compound, symmetry, case, method, remark, result, lab value
VMoO5, P4/n, -, vdW-DF3-opt2, in its own antiferromagnetic order, magnetic moment 0.00 Bohr magnetons per atom, -
perovskite KMgF3, Pm-3m, -, r²SCANh, -, aggregate shear modulus 52.5 GPa; Young's modulus of a randomly oriented polycrystal 129 GPa; Poisson coefficient ν in the isotropic approximation 0.230; single-crystal elastic constant C11 152 GPa; single-crystal elastic constant C12 43.3 GPa; single-crystal elastic constant C13 43.3 GPa, "shear modulus 47 GPa (cubic perovskite), Poisson's ratio 0.233 (perovskite, single crystal, 293 K, Hill average of single-crystal constants, ultrasonic pulse), C11 138.5 GPa (298 K, ultrasonic pulse superposition), C12 43.6 GPa"
defect chalcopyrite ZnGa2Se4, -, -, PBE, -, formation energy from the elements -0.64 eV atom⁻¹, -
calcite-type FeBO3, -, -, revTPSS, -, spin magnetic moment of Fe 3.79 μ_B, "ordered moment 4.7 μB (for Fe, 77 K)"
berthierite (FeSb2S4), Pnma, -, HSE06, -, cell parameter a 11.660 Å; b 3.768 Å; c lattice constant 14.681 Å, "a = 11.401, b = 3.758, c = 14.148 Å (diffraction, on the paper's own axes)"
rock-salt MnO, Fm-3m, -, vdW-DF2, -, cell volume per atom 11.6 Å3/atom, volume 10.96 Å³/atom (diffraction)
Ta2NiS5, Cmcm, -, PBE0, -, computed band gap Eg 1.24 eV, "band gap 0.3 eV (single crystal, 15 K, electronic Raman scattering)"
Ba2CuTeO6, C2/m, -, HSE06, the highest polar mode's, TO phonon frequency at Γ 731 1/cm, -
2H-SnS2, P-3m1, -, PBE+D3, -, ω_max(Γ) with LO-TO splitting 348 1/cm, -
gupeiite (Fe3Si), -, -, r2SCAN, -, cell parameter a 5.621 Å, "a = 5.608 Å (α1, DO3 type)"
InAs, -, -, HSE06+D3, -, ε(0) 13.8, "static permittivity 15.1 (zincblende, 300 K)"
BaV2O5(SeO3), Pnma, -, r²SCAN+rVV10, -, atomisation energy per atom 5.50 eV atom⁻¹, -
1T-SnSe2, -, -, vdW-DF-cx, -, formation energy from the elements -0.34 eV atom⁻¹, formation enthalpy -124.7 kJ/mol (298 K)
rock-salt PbSe, Fm-3m, -, rVV10, -, bulk elastic modulus 49 GPa, "bulk modulus 47.7 GPa (cubic, from elastic constants)"
fcc Sr, -, -, optB86b-vdW, -, longitudinal sound speed 2.82 km s⁻¹; shear-wave speed 1.61 km s⁻¹; ΘD 131 K, "longitudinal speed of sound 2780 m/s (α (Cu type, fcc)), transverse speed of sound 1520 m/s, Debye temperature 147 K (fcc)"
RbY(TeO3)2, Pnma, -, HSE06, -, cell parameter a 13.931 Å; b 6.024 Å; c lattice constant 9.030 Å, "a = 13.728, b = 6.041, c = 8.632 Å (298 K, diffraction, on the paper's own axes)"
Zr5Sn3, P63/mcm, -, PBE, -, cell parameter a 8.535 Å; c lattice constant 5.808 Å, a = 8.461 Å (Mn5Si3 type)
Li2WO4, R-3, -, r²SCAN+rVV10, -, formation energy from the elements -2.42 eV atom⁻¹, formation enthalpy -1603 kJ/mol
rhombohedral Bi2Se3, R-3m, -, "r²SCAN+D4, Reuss's bound, as under hydrostatic pressure", -, bulk elastic modulus 27 GPa, "bulk modulus 32.9 GPa (powder, equation-of-state fit)"
CsSnI3, Pnma, -, r²SCAN+rVV10, it relaxed far from the starting structure, cell parameter a 8.816 Å; b 12.326 Å; c lattice constant 8.381 Å, "a = 10.35, b = 4.763, c = 17.684 Å (300 K, diffraction, on the paper's own axes)"
Rb4Ge(P2S6)2, C2/c, -, RPBE, -, cell volume per atom 35.4 Å3/atom, "volume 27.35 Å³/atom (293 K, diffraction)"
Y3Fe5O12, Ia-3d, -, PBEsol, -, aggregate shear modulus 68.6 GPa; Young's modulus of a randomly oriented polycrystal 180 GPa; Poisson coefficient ν in the isotropic approximation 0.312; single-crystal elastic constant C11 252 GPa; single-crystal elastic constant C12 114 GPa; single-crystal elastic constant C13 114 GPa, "shear modulus 78 GPa, Young's modulus 200.5 GPa (polycrystal, 295 K), Poisson's ratio 0.294 (garnet, cubic, 293 K, Hill average of single-crystal constants, ultrasonic pulse), C11 268 GPa (garnet, 298 K), C12 107.7 GPa (single crystal)"
Pt, Fm-3m, -, RPBE, -, cell parameter a 3.993 Å, a = 3.924 Å (cubic)
Li2SO4·H2O, P21, using the r²SCAN-relaxed structure, HISS, -, computed band gap Eg 8.76 eV, -
layered perovskite Sr2Nb2O7, Cmc21, -, PBE, -, formation energy from the elements -2.94 eV atom⁻¹, -
spinel Si3N4, -, -, vdW-DF3-opt2, -, cell parameter a 7.767 Å, "a = 7.732 Å (cubic spinel (c-Si3N4), 0 K, synchrotron x-ray powder diffraction)"
Sr(NO3)2, Pa-3, -, LDA, "of the electrons alone, at long wavelengths", refractive index 1.65; birefringence Δn 0.000, "refractive index 1.567 (at 589.3 nm, 293 K)"
rock-salt TmTe, -, "4f electrons treated as valence, r2SCAN+U geometry", PBE0, -, computed band gap Eg 1.24 eV, band gap 0.3 eV (rocksalt)
MnPSe3, R-3, -, r²SCAN+rVV10, -, cell volume per atom 23.4 Å3/atom, -
Heusler Ni2MnSn, Fm-3m, -, vdW-DF2, -, formation energy from the elements -0.02 eV atom⁻¹, "formation enthalpy -119 kJ/mol (give or take 0.03, by high-temperature direct reaction calorimetry)"
Er, P63/mmc, -, PBEsol, 4f moments left out, magnetic moment 0.00 Bohr magnetons per atom, saturation moment per atom 9 μB
covellite CuS, P63/mmc, -, r²SCAN+rVV10, -, atomisation energy per atom 3.89 eV atom⁻¹, cohesive energy 670.2 kJ/mol (standard enthalpy of atomisation at 298 K)